1. Y2WO6 (Aea2), on the lattice of Bi2WO6: PBE0@PBE calculated direct gap Eg,dir 5.096 eV
2. TiSi3C4 (P3m1), +1.6% biaxial strain in the (0001) plane: TPSS calculated direct gap Eg,dir 1.484 eV
3. berlinite-type gallium orthophosphate, under +4.5% shear between [11̄00] and [0001]: r²SCANh calculated direct gap Eg,dir 6.124 eV [measured: unstrained GaPO4 (P3121): band gap = 7.1 eV]
4. Ca₂Ga₂O₅ (Ima2), lattice parameters set to Ca₂In₂O₅ values: HSE06+D3(BJ)-ATM calculated direct gap Eg,dir 2.717 eV
5. CuAu-I Ga₀.₅Al₀.₅As, -2% (001) biaxial strain: HSE06@PBE calculated direct gap Eg,dir 1.693 eV
6. rutile stannic oxide, uniaxial [001] strain of +3%, laterally clamped: HSE06@PBE calculated direct gap Eg,dir 2.281 eV [measured: unstrained SnO2 (rutile, P42/mnm): band gap = 3.5 eV]
7. SnGeSSe (P3m1): B3LYP (remark: doubtful: the step to a band edge, which was taken from another method's bands, may not hold here) calculated direct gap Eg,dir 1.674 eV
8. Al₂O₃ (aluminum oxide) (R3̄), +0.8% (0001) biaxial strain: PBE0@PBE calculated direct gap Eg,dir 8.144 eV [measured: unstrained Al2O3 (R-3c): band gap = 8.8 eV]
9. layered LiCoO2 (R-3m), +1.5% uniaxial strain along [0001]: GW (G₀W₀@PBEsol) calculated direct gap Eg,dir 1.881 eV
10. ordered Ge₀.₇₅Si₀.₂₅O₂ (P2/m), +1.6% (010) biaxial strain: GW (G₀W₀@PBE) calculated direct gap Eg,dir 4.094 eV
11. layered perovskite KLaTiO₄, -0.8% (001) biaxial strain: HSE06 hybrid DFT calculated direct gap Eg,dir 4.242 eV [measured: unstrained KLaTiO4 (P4/nmm): band gap = 4.09 eV (powder)]
12. AuGaGeSe₄ (I4̄), under +4.5% shear between [001] and [100]: DFT-LDA calculated direct gap Eg,dir 0.366 eV
13. AlB₄N₃P₂ (Cm): PBEsol+D3(BJ) calculated direct gap Eg,dir 1.589 eV
14. Ga₂TiO₅ (C2/c): revTPSS calculated direct gap Eg,dir 2.638 eV
15. MgZn2O3 (P3m1), at 8 GPa: HSE06@PBE calculated direct gap Eg,dir 3.215 eV [measured: MgZn2O3 (alloy, P63mc): band gap = 3.99 eV (film, optical transmission)]
16. WTe₂ (tungsten telluride) (R3m): HSE06@PBE calculated direct gap Eg,dir 1.536 eV